Relaxed structures from a DFT study of Pd on Sc's site in Sc2O3 (Ia-3)

They can include metastable forms and reference structures, such as a clean host or a free molecule. Learned potentials proposed many of the starting structures, and made any amorphous part.

A periodic cell (O48PdSc31, charge -3), relaxed in r2SCAN:
80
Lattice="0 0 -9.8336 0 9.8336 0 9.8336 0 0" pbc="T T T"
Sc 0.091 0.023 -9.751
Sc 2.413 2.829 -9.815
Sc 7.367 7.011 -9.823
Sc 2.473 7.736 -9.776
Sc 4.94 9.749 -9.808
O 3.765 1.44 -9.302
O 6.294 3.601 -8.909
O 1.397 6.169 -8.916
O 8.406 8.541 -8.888
O 0.843 3.601 -8.553
O 4.079 8.3 -8.646
O 8.864 1.393 -8.538
O 3.604 4.027 -8.464
O 8.537 5.839 -8.461
O 5.879 6.268 -8.541
O 1.217 8.753 -8.478
O 6.213 0.901 -8.426
Pd 2.424 0.946 -7.829
Sc 4.843 2.391 -7.733
Sc -0.001 7.367 -7.73
Sc 2.079 4.899 -7.384
Sc 7.012 4.902 -7.385
Sc 7.724 9.818 -7.372
Sc 0.045 2.417 -7.042
Sc 4.859 7.421 -7.015
O 8.552 3.977 -6.31
O 3.606 5.813 -6.318
O 6.23 8.877 -6.313
O 1.19 0.909 -6.209
O 5.881 3.559 -6.237
O 0.923 6.285 -6.206
O 8.887 8.419 -6.193
O 4.222 1.522 -6.014
O 8.407 1.277 -5.857
O 6.298 6.2 -5.852
O 1.394 3.617 -5.84
O 3.669 8.415 -5.657
Sc 2.506 2.042 -4.999
Sc 7.355 2.796 -4.945
Sc 0.001 4.894 -4.923
Sc 4.902 4.889 -4.945
Sc 2.472 7.02 -4.931
Sc 7.366 7.703 -4.919
Sc 4.915 9.812 -4.938
Sc 9.822 9.82 -4.901
O 3.512 3.606 -3.991
O 8.439 6.185 -3.983
O 1.381 8.525 -3.971
O 6.358 1.277 -3.938
O 0.928 1.375 -3.619
O 8.878 3.506 -3.639
O 3.985 6.266 -3.624
O 5.896 8.41 -3.612
O 3.628 0.918 -3.497
O 6.196 3.968 -3.539
O 1.283 5.84 -3.518
O 8.549 8.861 -3.509
Sc 4.912 2.424 -2.806
Sc 0.012 7.372 -2.803
Sc 2.815 4.893 -2.469
Sc 7.713 4.903 -2.471
Sc 2.103 9.828 -2.458
Sc 7.045 9.819 -2.448
Sc 9.822 2.43 -2.117
Sc 4.91 7.359 -2.12
O 8.562 0.924 -1.379
O 1.266 3.978 -1.414
O 6.202 5.838 -1.403
O 3.631 8.862 -1.419
O 5.9 1.369 -1.306
O 3.989 3.548 -1.327
O 8.873 6.312 -1.305
O 0.937 8.45 -1.302
O 1.382 1.302 -0.987
O 8.415 3.621 -0.958
O 3.514 6.188 -0.957
O 6.335 8.507 -0.964
Sc 7.358 2.084 0
Sc 4.906 4.903 0
Sc 9.82 4.927 -0.017

A periodic cell (O48PdSc31, charge -2, atomic moments summing to 1 μB), relaxed in r2SCAN with forces of up to 0.12 eV/Å left:
80
Lattice="0 0 -9.8336 0 9.8336 0 9.8336 0 0" pbc="T T T"
Sc 4.909 4.933 -9.828
Sc 4.88 9.829 -9.784
O 3.659 1.409 -9.089
O 6.303 3.629 -8.912
O 1.397 6.208 -8.916
O 8.4 8.547 -8.916
O 8.891 1.405 -8.576
O 0.933 3.529 -8.56
O 4.02 8.309 -8.59
O 1.169 8.906 -8.604
O 3.616 4.011 -8.452
O 8.558 5.855 -8.454
O 5.883 6.294 -8.537
O 6.223 0.93 -8.441
Sc 4.87 2.41 -7.743
Sc 0.026 7.405 -7.743
Sc 7.741 0.004 -7.397
Sc 2.095 4.916 -7.391
Sc 7.028 4.914 -7.385
Pd 2.499 9.116 -7.057
Sc 0.023 2.431 -7.041
Sc 4.921 7.397 -6.996
O 1.246 0.965 -6.273
O 8.564 3.975 -6.323
O 3.619 5.835 -6.32
O 6.244 8.911 -6.332
O 5.895 3.559 -6.226
O 0.899 6.264 -6.221
O 8.898 8.438 -6.218
O 4.094 1.537 -6.105
O 8.425 1.291 -5.874
O 1.406 3.622 -5.868
O 6.319 6.213 -5.852
O 3.77 8.421 -5.519
Sc 4.968 0.076 -4.955
Sc 2.491 2.08 -4.971
Sc 7.378 2.821 -4.941
Sc 0.007 4.902 -4.934
Sc 4.915 4.907 -4.934
Sc 2.453 7.015 -4.942
Sc 7.378 7.738 -4.921
Sc 0.03 9.832 -4.947
O 3.525 3.631 -3.984
O 8.438 6.199 -3.993
O 1.389 8.537 -3.988
O 6.357 1.317 -3.95
O 0.939 1.388 -3.627
O 8.89 3.527 -3.639
O 3.995 6.279 -3.621
O 5.901 8.45 -3.621
O 3.645 0.952 -3.512
O 6.209 3.988 -3.532
O 1.29 5.85 -3.538
O 8.553 8.893 -3.528
Sc 4.921 2.461 -2.805
Sc 0.001 7.378 -2.836
Sc 2.113 0.007 -2.482
Sc 2.821 4.919 -2.474
Sc 7.724 4.925 -2.468
Sc 7.021 9.828 -2.457
Sc 0.009 2.466 -2.128
Sc 4.917 7.391 -2.128
O 8.531 0.972 -1.433
O 1.284 3.991 -1.417
O 6.203 5.855 -1.401
O 3.624 8.895 -1.408
O 5.862 1.386 -1.294
O 3.993 3.558 -1.309
O 8.897 6.314 -1.304
O 0.927 8.449 -1.346
O 1.377 1.296 -0.969
O 8.435 3.639 -0.951
O 3.517 6.215 -0.954
O 6.313 8.536 -0.948
Sc 9.803 0.012 -0.059
Sc 7.353 2.115 -0.012
Sc 2.475 2.803 -0.014
Sc 0.001 4.919 -0.009
Sc 7.37 7.021 -0.005
Sc 2.456 7.752 -0.009

A periodic cell (O48PdSc31, atomic moments summing to 0.9 μB), relaxed in r2SCAN with forces of up to 0.16 eV/Å left:
80
Lattice="0 0 -9.8336 0 9.8336 0 9.8336 0 0" pbc="T T T"
Sc 4.935 0.025 -9.827
Sc 4.918 4.927 -9.831
Sc 7.381 7.03 -9.827
Sc 2.471 7.741 -9.828
O 3.601 1.379 -9.057
O 6.313 3.634 -8.9
O 1.396 6.215 -8.894
O 8.478 8.546 -8.896
O 8.909 1.399 -8.548
O 0.933 3.538 -8.547
O 5.838 6.337 -8.54
O 3.962 8.519 -8.475
O 6.235 0.939 -8.44
O 3.627 4 -8.443
O 8.539 5.854 -8.433
O 1.31 8.889 -8.43
Sc 4.912 2.444 -7.767
Sc 0.009 7.359 -7.711
Sc 2.109 4.916 -7.373
Sc 7.013 4.917 -7.374
Pd 2.73 9.831 -7.376
Sc 7.751 9.831 -7.374
Sc 0.009 2.471 -7.038
Sc 4.913 7.388 -6.982
O 1.312 0.94 -6.321
O 3.963 1.308 -6.274
O 8.539 3.977 -6.317
O 3.627 5.833 -6.302
O 6.236 8.89 -6.307
O 5.838 3.495 -6.208
O 0.933 6.294 -6.199
O 8.909 8.429 -6.2
O 8.477 1.283 -5.854
O 1.397 3.615 -5.852
O 6.313 6.197 -5.846
O 3.602 8.45 -5.691
Sc 2.472 2.088 -4.923
Sc 7.381 2.8 -4.923
Sc 0.002 4.905 -4.912
Sc 4.919 4.903 -4.917
Sc 2.461 6.992 -4.897
Sc 7.388 7.719 -4.911
Sc 0.015 9.804 -4.91
Sc 4.934 9.805 -4.921
O 6.326 1.285 -3.981
O 3.528 3.612 -3.992
O 8.449 6.201 -3.972
O 1.396 8.533 -3.959
O 0.952 1.389 -3.645
O 8.898 3.515 -3.632
O 3.994 6.284 -3.609
O 5.88 8.431 -3.617
O 3.644 0.939 -3.534
O 6.216 3.972 -3.528
O 1.285 5.838 -3.509
O 8.56 8.894 -3.521
Sc 4.929 2.457 -2.811
Sc 0.011 7.368 -2.799
Sc 2.126 -0.001 -2.457
Sc 7.035 -0.001 -2.457
Sc 2.826 4.914 -2.457
Sc 7.728 4.914 -2.458
Sc 0.009 2.461 -2.115
Sc 4.929 7.373 -2.104
O 8.559 0.939 -1.393
O 1.285 3.99 -1.406
O 6.216 5.855 -1.388
O 3.644 8.893 -1.38
O 5.879 1.402 -1.296
O 3.994 3.545 -1.305
O 8.896 6.313 -1.283
O 0.951 8.442 -1.271
O 1.396 1.299 -0.955
O 8.449 3.629 -0.943
O 3.528 6.218 -0.924
O 6.326 8.546 -0.933
Sc 0.015 0.026 -0.007
Sc 7.387 2.112 -0.002
Sc 2.461 2.839 -0.015
Sc 0.003 4.925 -0.004

A periodic cell (O48PdSc31, charge +2, atomic moments summing to 0.9 μB), relaxed in r2SCAN with forces of up to 0.17 eV/Å left:
80
Lattice="0 0 -9.8336 0 9.8336 0 9.8336 0 0" pbc="T T T"
Sc 7.391 2.125 -9.832
Sc 9.822 4.935 -9.832
Sc 7.387 7.036 -9.827
O 3.398 1.244 -8.854
O 6.318 3.642 -8.893
O 1.394 6.229 -8.887
O 8.508 8.552 -8.891
O 0.929 3.551 -8.553
O 8.899 1.397 -8.545
O 5.829 6.343 -8.544
O 4.005 8.539 -8.477
O 6.198 0.95 -8.447
O 3.63 3.962 -8.445
O 8.538 5.867 -8.426
O 1.406 8.909 -8.394
Sc 4.94 2.483 -7.738
Sc 0.006 7.35 -7.701
Sc 2.117 4.916 -7.372
Sc 7.028 4.917 -7.374
Pd 2.844 9.832 -7.378
Sc 7.736 9.831 -7.373
Sc 0.006 2.479 -7.047
Sc 4.94 7.349 -7.01
O 1.405 0.918 -6.355
O 4.006 1.287 -6.274
O 8.539 3.964 -6.323
O 3.63 5.87 -6.301
O 6.199 8.879 -6.3
O 5.83 3.489 -6.204
O 0.928 6.282 -6.193
O 8.901 8.432 -6.203
O 8.507 1.278 -5.858
O 1.395 3.602 -5.859
O 6.317 6.19 -5.854
O 3.396 8.583 -5.897
Sc 2.474 2.105 -4.9
Sc 7.388 2.794 -4.922
Sc 4.923 4.913 -4.91
Sc 9.823 4.895 -4.918
Sc 2.421 6.984 -4.897
Sc 7.392 7.707 -4.915
Sc 0.01 9.794 -4.91
Sc 4.96 9.816 -4.887
O 6.321 1.271 -3.992
O 3.534 3.621 -3.985
O 8.452 6.199 -3.97
O 1.415 8.527 -3.959
O 0.959 1.388 -3.655
O 8.895 3.51 -3.635
O 3.975 6.319 -3.632
O 5.872 8.431 -3.622
O 3.649 0.935 -3.539
O 6.214 3.967 -3.531
O 1.29 5.838 -3.513
O 8.57 8.895 -3.526
Sc 4.93 2.464 -2.81
Sc -0.001 7.364 -2.784
Sc 2.136 -0.001 -2.458
Sc 2.832 4.914 -2.458
Sc 7.72 4.915 -2.459
Sc 7.047 9.832 -2.458
Sc 9.832 2.468 -2.13
Sc 4.931 7.365 -2.105
O 8.57 0.939 -1.389
O 1.29 3.99 -1.401
O 6.214 5.86 -1.384
O 3.651 8.897 -1.375
O 5.872 1.402 -1.292
O 3.976 3.512 -1.283
O 8.894 6.318 -1.28
O 0.958 8.444 -1.258
O 1.416 1.304 -0.95
O 8.45 3.632 -0.945
O 3.534 6.21 -0.932
O 6.322 8.559 -0.923
Sc 0.009 0.037 -0.007
Sc 4.962 0.013 -0.029
Sc 2.422 2.85 -0.016
Sc 4.922 4.917 -0.005
Sc 2.474 7.724 -0.018

A periodic cell (O48PdSc31, charge -2, atomic moments summing to 1 μB), relaxed in r2SCAN with forces of up to 0.17 eV/Å left:
80
Lattice="0 0 -9.8336 0 9.8336 0 9.8336 0 0" pbc="T T T"
Sc 7.368 7.013 -9.818
Sc 2.423 7.738 -9.805
O 3.512 1.289 -8.891
O 6.302 3.614 -8.913
O 1.389 6.167 -8.904
O 8.204 8.382 -8.661
O 0.946 3.507 -8.55
O 8.808 1.462 -8.513
O 8.536 5.77 -8.451
O 5.835 6.276 -8.535
O 4.029 8.445 -8.545
O 6.181 0.932 -8.444
O 3.644 3.99 -8.43
O 1.388 8.701 -8.235
Sc 4.913 2.444 -7.742
Sc 9.79 7.376 -7.719
Sc 7.72 0.002 -7.387
Sc 2.097 4.91 -7.388
Sc 7.019 4.891 -7.389
Sc 2.806 9.82 -7.379
Sc 9.826 2.441 -7.041
Sc 4.936 7.386 -7.025
O 1.288 0.945 -6.33
O 8.538 3.973 -6.302
O 3.629 5.857 -6.315
O 6.206 8.9 -6.287
O 3.989 1.399 -6.202
O 5.853 3.515 -6.205
O 0.924 6.287 -6.209
O 8.903 8.431 -6.151
O 1.396 3.633 -5.859
O 6.315 6.2 -5.853
O 8.443 1.294 -5.822
O 3.542 8.534 -5.847
Sc 9.831 0.001 -4.921
Sc 2.447 2.1 -4.937
Sc 7.392 2.81 -4.899
Sc 4.915 4.915 -4.918
Sc 9.832 4.916 -4.92
Sc 2.438 7.025 -4.936
Sc 7.385 7.732 -4.904
Sc 4.915 9.832 -4.919
O 6.288 1.298 -3.992
O 3.513 3.632 -3.985
O 8.435 6.2 -3.978
O 1.385 8.542 -4.017
O 0.929 1.4 -3.688
O 3.625 0.933 -3.551
O 8.908 3.547 -3.628
O 3.979 6.319 -3.636
O 5.844 8.433 -3.636
O 6.202 3.977 -3.523
O 1.292 5.858 -3.537
O 8.544 8.886 -3.509
Sc 4.895 2.449 -2.815
Sc 0.007 7.391 -2.796
Sc 7.026 0.013 -2.46
Sc 2.113 9.829 -2.451
Sc 2.815 4.945 -2.449
Sc 7.732 4.922 -2.45
Sc 0.041 2.457 -2.119
Sc 4.916 7.388 -2.098
O 8.443 1.133 -1.604
O 1.297 4.062 -1.39
O 6.188 5.844 -1.407
O 3.652 8.902 -1.392
O 5.802 1.388 -1.295
O 3.995 3.555 -1.305
O 8.884 6.325 -1.288
O 1.022 8.372 -1.325
O 1.628 1.451 -1.178
O 8.443 3.667 -0.934
O 3.529 6.221 -0.924
O 6.318 8.543 -0.949
Sc 4.917 0.001 -0.001
Pd 9.832 -0.001 -0.003
Sc 7.406 2.095 -0.035
Sc 2.464 2.822 -0.02
Sc 0.001 4.917 -0.003
Sc 4.914 4.916 -0.004

A periodic cell (O48PdSc31, charge -3), relaxed in r2SCAN with forces of up to 0.20 eV/Å left:
80
Lattice="0 0 -9.8336 0 9.8336 0 9.8336 0 0" pbc="T T T"
Sc 2.408 2.795 -9.804
Sc 7.371 7.035 -9.818
Sc 2.402 7.739 -9.82
Pd 0.57 0.702 -9.341
O 3.569 1.305 -8.91
O 6.279 3.614 -8.924
O 1.374 6.173 -8.919
O 8.266 8.446 -8.747
O 4.022 8.456 -8.552
O 6.161 0.908 -8.463
O 0.916 3.591 -8.511
O 8.515 5.789 -8.455
O 5.832 6.282 -8.543
O 8.633 1.619 -8.412
O 3.618 3.98 -8.429
O 1.381 8.674 -8.239
Sc 4.925 2.439 -7.749
Sc 9.775 7.388 -7.741
Sc 2.78 0.02 -7.425
Sc 7.727 0.013 -7.421
Sc 2.08 4.931 -7.389
Sc 7.015 4.876 -7.395
Sc 0.015 2.428 -7.037
Sc 4.92 7.388 -7.037
O 1.296 0.925 -6.274
O 8.528 3.979 -6.284
O 3.627 5.849 -6.318
O 6.206 8.893 -6.312
O 3.976 1.401 -6.217
O 5.852 3.508 -6.203
O 0.909 6.281 -6.213
O 8.886 8.427 -6.175
O 6.303 6.19 -5.865
O 3.534 8.531 -5.863
O 8.454 1.281 -5.798
O 1.403 3.623 -5.846
Sc 2.437 7.011 -4.956
Sc 2.439 2.08 -4.912
Sc 7.395 2.795 -4.898
Sc 4.91 4.905 -4.922
Sc 9.825 4.895 -4.917
Sc 7.375 7.717 -4.925
Sc 4.91 9.825 -4.947
Sc 9.82 9.818 -4.916
O 1.367 8.508 -4.062
O 6.278 1.285 -4.004
O 3.511 3.622 -3.978
O 8.419 6.178 -3.993
O 0.912 1.367 -3.677
O 5.834 8.418 -3.657
O 3.623 0.904 -3.57
O 8.909 3.521 -3.614
O 3.967 6.301 -3.636
O 6.195 3.964 -3.522
O 1.289 5.83 -3.548
O 8.529 8.857 -3.523
Sc 4.875 2.431 -2.815
Sc 0.009 7.367 -2.803
Sc 7.025 0.009 -2.47
Sc 7.728 4.904 -2.45
Sc 2.114 9.754 -2.479
Sc 2.796 4.923 -2.436
Sc 0.037 2.393 -2.082
Sc 4.915 7.37 -2.109
O 8.428 1.092 -1.594
O 1.282 4.034 -1.366
O 6.185 5.835 -1.407
O 1.094 8.261 -1.407
O 3.666 8.882 -1.411
O 5.783 1.37 -1.315
O 3.982 3.545 -1.301
O 8.862 6.316 -1.298
O 1.707 1.406 -1.242
O 6.316 8.531 -0.972
O 8.429 3.66 -0.935
O 3.525 6.208 -0.93
Sc 7.387 2.091 -0.065
Sc 4.896 4.909 -0.005
Sc 9.815 4.921 -0.003
Sc 4.915 9.824 -0.017

A periodic cell (O48PdSc31, charge -3), relaxed in r2SCAN:
80
Lattice="0 0 -9.8336 0 9.8336 0 9.8336 0 0" pbc="T T T"
Sc 0.012 4.909 -9.833
Sc 2.416 7.756 -9.793
Sc 4.908 9.832 -9.822
O 3.513 1.296 -8.872
O 6.305 3.611 -8.923
O 1.396 6.18 -8.905
O 8.104 8.377 -8.563
O 0.972 3.522 -8.538
O 8.548 5.782 -8.474
O 5.844 6.274 -8.54
O 4.026 8.453 -8.526
O 6.162 0.94 -8.432
O 8.736 1.598 -8.422
O 3.647 3.994 -8.435
O 1.38 8.749 -8.26
Sc 4.921 2.457 -7.737
Sc 9.793 7.427 -7.745
Sc 7.722 0.082 -7.374
Sc 2.11 4.931 -7.392
Sc 7.033 4.894 -7.41
Sc 2.796 9.822 -7.374
Sc 9.826 2.471 -7.028
Sc 4.963 7.399 -7.029
O 1.3 0.973 -6.315
O 8.544 4.003 -6.283
O 3.643 5.869 -6.321
O 6.214 8.93 -6.269
O 4 1.407 -6.192
O 5.867 3.522 -6.204
O 0.93 6.314 -6.225
O 8.931 8.469 -6.152
O 6.329 6.209 -5.865
O 8.468 1.32 -5.774
O 1.416 3.661 -5.846
O 3.554 8.544 -5.844
Sc 0.013 0.015 -4.914
Sc 4.925 0.007 -4.897
Sc 2.469 2.116 -4.926
Sc 7.397 2.817 -4.88
Sc 0.006 4.945 -4.921
Sc 4.929 4.926 -4.925
Sc 2.445 7.036 -4.942
Sc 7.396 7.751 -4.924
O 6.297 1.297 -3.979
O 3.536 3.641 -3.979
O 8.433 6.212 -3.992
O 1.39 8.55 -4.032
O 0.958 1.415 -3.674
O 8.928 3.562 -3.632
O 3.982 6.32 -3.643
O 5.857 8.432 -3.62
O 8.542 8.9 -3.55
O 3.63 0.941 -3.529
O 6.209 3.982 -3.522
O 1.305 5.862 -3.548
Sc 4.918 2.439 -2.805
Sc 9.827 7.408 -2.795
Sc 7.753 4.908 -2.454
Sc 2.822 4.951 -2.45
Sc 2.098 9.832 -2.42
Sc 7.051 9.801 -2.403
Sc 0.073 2.468 -2.118
Sc 4.896 7.387 -2.091
O 8.469 1.185 -1.666
O 1.323 4.055 -1.382
O 6.205 5.842 -1.415
O 1.119 8.29 -1.395
O 3.648 8.918 -1.384
O 5.809 1.362 -1.288
O 3.997 3.544 -1.299
O 8.915 6.258 -1.32
O 1.561 1.399 -1.099
O 8.462 3.663 -0.929
O 3.538 6.218 -0.924
O 6.23 8.506 -0.926
Pd 9.093 9.251 -0.422
Sc 7.444 2.073 -0.041
Sc 2.457 2.798 -0.019
Sc 4.93 4.917 -0.002
Sc 7.404 7.024 -0.036

A periodic cell (O48PdSc31, charge -2, atomic moments summing to 1 μB), relaxed in r2SCAN with forces of up to 0.16 eV/Å left:
80
Lattice="0 0 -9.8336 0 9.8336 0 9.8336 0 0" pbc="T T T"
Sc 7.375 7.021 -9.821
Sc 2.428 7.736 -9.79
O 3.511 1.287 -8.89
O 6.301 3.614 -8.915
O 1.393 6.155 -8.905
O 8.264 8.415 -8.707
O 8.806 1.471 -8.523
O 0.946 3.505 -8.549
O 8.537 5.78 -8.45
O 5.843 6.281 -8.537
O 4.047 8.445 -8.543
O 6.186 0.932 -8.447
O 3.642 3.986 -8.432
O 1.431 8.655 -8.182
Sc 4.915 2.444 -7.743
Sc 9.805 7.37 -7.713
Sc 7.729 0.003 -7.397
Sc 2.1 4.905 -7.387
Sc 7.021 4.89 -7.392
Sc 2.816 9.815 -7.37
Sc 9.826 2.44 -7.044
Sc 4.938 7.385 -7.022
O 1.29 0.944 -6.327
O 8.538 3.973 -6.304
O 3.63 5.855 -6.315
O 6.212 8.902 -6.294
O 3.992 1.402 -6.198
O 5.854 3.517 -6.206
O 0.928 6.28 -6.204
O 8.902 8.431 -6.158
O 1.396 3.63 -5.858
O 6.317 6.199 -5.854
O 8.443 1.293 -5.829
O 3.55 8.531 -5.838
Sc 9.831 0.001 -4.921
Sc 2.446 2.099 -4.934
Sc 7.391 2.81 -4.901
Sc 4.915 4.915 -4.918
Sc 9.832 4.916 -4.92
Sc 2.44 7.025 -4.935
Sc 7.386 7.733 -4.907
Sc 4.914 9.832 -4.919
O 6.28 1.301 -4.001
O 3.511 3.633 -3.985
O 8.436 6.203 -3.979
O 1.385 8.543 -4.01
O 0.93 1.4 -3.681
O 8.904 3.553 -3.633
O 3.978 6.317 -3.634
O 5.841 8.431 -3.64
O 3.619 0.931 -3.543
O 6.201 3.978 -3.523
O 1.292 5.858 -3.534
O 8.542 8.887 -3.512
Sc 4.893 2.45 -2.818
Sc 0.006 7.392 -2.793
Sc 7.016 0.018 -2.469
Sc 7.73 4.926 -2.451
Sc 2.813 4.945 -2.446
Sc 2.104 9.827 -2.44
Sc 0.026 2.462 -2.125
Sc 4.913 7.389 -2.097
O 8.4 1.178 -1.657
O 1.296 4.052 -1.391
O 6.189 5.849 -1.405
O 3.648 8.902 -1.389
O 5.785 1.388 -1.297
O 3.987 3.55 -1.303
O 8.884 6.327 -1.289
O 1.024 8.362 -1.315
O 1.567 1.418 -1.131
O 6.319 8.546 -0.95
O 8.439 3.678 -0.932
O 3.53 6.221 -0.922
Sc 4.917 0.001 -0.001
Pd 9.831 -0.001 -0.003
Sc 7.401 2.097 -0.049
Sc 2.456 2.813 -0.017
Sc 0.001 4.917 -0.003
Sc 4.914 4.916 -0.004

A periodic cell (O96PdSc63, charge -1, atomic moments summing to 1.9 μB), relaxed in r2SCAN:
160
Lattice="-9.8336 -9.8336 0 -9.8336 0 -9.8336 0 -9.8336 -9.8336" pbc="T T T"
O -11.31 -11.168 -18.637
O -13.818 -13.361 -18.378
O -16.033 -15.685 -18.269
Sc -12.646 -14.751 -17.21
Sc -11.941 -9.82 -17.215
Sc -14.742 -12.288 -16.857
Sc -9.838 -7.378 -16.862
O -16.035 -13.809 -16.142
O -13.461 -10.767 -16.136
O -8.543 -8.889 -16.142
O -15.685 -18.27 -16.033
O -13.809 -16.143 -16.035
O -10.766 -11.223 -16.016
O -18.269 -16.033 -15.685
O -13.352 -13.458 -15.686
O -11.218 -8.539 -15.661
Sc -17.21 -12.646 -14.751
Sc -9.832 -9.831 -14.752
Sc -7.374 -7.723 -14.752
Sc -12.287 -16.857 -14.742
Sc -14.748 -14.748 -14.748
Sc -12.287 -11.932 -14.749
O -13.36 -18.378 -13.817
O -16.143 -16.035 -13.809
O -11.225 -13.457 -13.811
O -8.435 -11.121 -13.809
O -13.359 -8.542 -13.811
O -10.766 -16.137 -13.461
O -15.686 -13.353 -13.458
O -13.811 -11.226 -13.457
O -8.891 -8.438 -13.459
O -10.772 -6.311 -13.46
O -13.458 -15.687 -13.353
O -18.378 -13.818 -13.36
O -8.542 -13.812 -13.359
O -6.207 -8.895 -13.357
O -11.12 -10.768 -13.345
Sc -14.75 -17.211 -12.646
Sc -9.831 -12.291 -12.645
Sc -16.856 -14.743 -12.288
Sc -11.932 -14.749 -12.287
Sc -12.645 -9.832 -12.29
Sc -7.725 -9.834 -12.292
Sc -2.804 -9.829 -12.289
Sc -11.944 -4.915 -12.293
Sc -9.819 -17.216 -11.941
Sc -14.749 -12.287 -11.932
Sc -4.914 -12.293 -11.944
Sc -9.833 -7.375 -11.941
O -11.168 -18.637 -11.31
O -8.539 -15.661 -11.218
O -13.457 -13.812 -11.226
O -18.637 -11.31 -11.168
O -16.016 -10.766 -11.223
O -6.208 -10.776 -11.23
O -11.121 -8.895 -11.226
O -8.545 -5.858 -11.232
O -10.768 -13.346 -11.12
O -8.895 -11.226 -11.121
O -13.809 -8.435 -11.121
O -4.006 -8.449 -11.128
O -5.855 -6.308 -11.125
O -10.779 -3.525 -11.124
O -11.223 -16.016 -10.766
O -16.136 -13.461 -10.766
O -6.31 -13.46 -10.772
O -13.345 -11.121 -10.768
O -3.524 -11.125 -10.779
O -8.44 -8.546 -10.772
O -11.229 -6.208 -10.776
Sc -7.378 -16.862 -9.838
Sc -9.831 -14.752 -9.832
Sc -12.29 -12.646 -9.831
Sc -17.215 -11.941 -9.819
Sc -7.375 -11.942 -9.833
Sc -14.752 -9.833 -9.831
Sc -9.833 -9.834 -9.834
Sc -4.915 -9.835 -9.836
Sc -12.292 -7.726 -9.833
Sc -2.452 -7.726 -9.848
Sc -7.376 -7.022 -9.836
Sc -9.836 -4.915 -9.835
Sc -4.917 -4.917 -9.833
Sc -12.289 -2.805 -9.828
O -8.438 -13.459 -8.891
O -11.227 -11.121 -8.895
O -16.142 -8.543 -8.888
O -6.322 -8.547 -8.899
O -13.357 -6.207 -8.895
O -3.531 -6.206 -8.901
O -8.444 -3.651 -8.901
O -8.888 -16.143 -8.543
O -13.812 -13.359 -8.542
O -15.661 -11.218 -8.539
O -5.857 -11.232 -8.546
O -10.772 -8.441 -8.546
O -1.03 -8.357 -8.498
O -8.899 -6.322 -8.547
O -11.121 -13.809 -8.435
O -8.546 -10.773 -8.441
O -13.459 -8.892 -8.437
O -3.651 -8.902 -8.444
O -6.21 -5.856 -8.441
O -11.128 -4.006 -8.449
O -8.498 -1.03 -8.357
Sc -9.834 -12.292 -7.726
Sc -14.753 -7.374 -7.723
Sc -4.918 -7.38 -7.735
Sc -9.848 -2.452 -7.726
Sc -7.723 -14.753 -7.374
Sc -16.862 -9.838 -7.378
Sc -11.941 -9.834 -7.375
Sc -7.022 -9.836 -7.377
Sc -7.735 -4.918 -7.38
Sc -2.81 -4.925 -7.379
Sc -9.835 -7.377 -7.022
Sc -4.917 -2.457 -7.021
O -13.46 -10.772 -6.31
O -8.547 -8.899 -6.322
O -11.124 -5.855 -6.308
O -1.289 -5.849 -6.306
O -6.209 -3.981 -6.314
O -8.895 -13.357 -6.207
O -10.776 -11.23 -6.208
O -5.856 -8.442 -6.21
O -3.981 -6.315 -6.209
O -8.901 -3.531 -6.205
O -6.308 -11.125 -5.856
O -11.231 -8.546 -5.857
O -8.441 -6.21 -5.856
O -3.524 -3.632 -5.858
O -6.306 -1.289 -5.85
Sc -12.293 -11.944 -4.915
Sc -9.835 -9.836 -4.915
Sc -4.917 -9.834 -4.917
Sc -7.38 -7.735 -4.918
Sc -2.457 -7.021 -4.916
Sc -9.833 -4.917 -4.917
Sc -4.919 -4.919 -4.919
Sc 0 -4.917 -4.917
Sc -7.38 -2.81 -4.925
Sc -4.917 0 -4.917
O -8.449 -11.128 -4.006
O -6.315 -6.209 -3.981
O -1.397 -3.634 -3.982
O -8.901 -8.444 -3.651
O -5.857 -3.525 -3.632
O -3.982 -1.398 -3.634
O -11.124 -10.779 -3.525
O -6.206 -8.901 -3.531
O -3.632 -5.858 -3.525
Sc -9.828 -12.289 -2.805
Sc -4.924 -7.38 -2.81
Sc -7.726 -9.848 -2.452
Sc -7.02 -4.916 -2.457
O -3.634 -3.983 -1.398
O -5.849 -6.307 -1.289
O -8.357 -8.499 -1.03
Sc -4.917 -4.917 0
Pd 0 0 0
